First-principles data

We ran r²SCAN on cubic Er2Mn2O7 (space group Fd-3m) and found that its volume is 10.8 Å³/atom. Experiment gives it a volume of 10.94 Å³/atom (diffraction).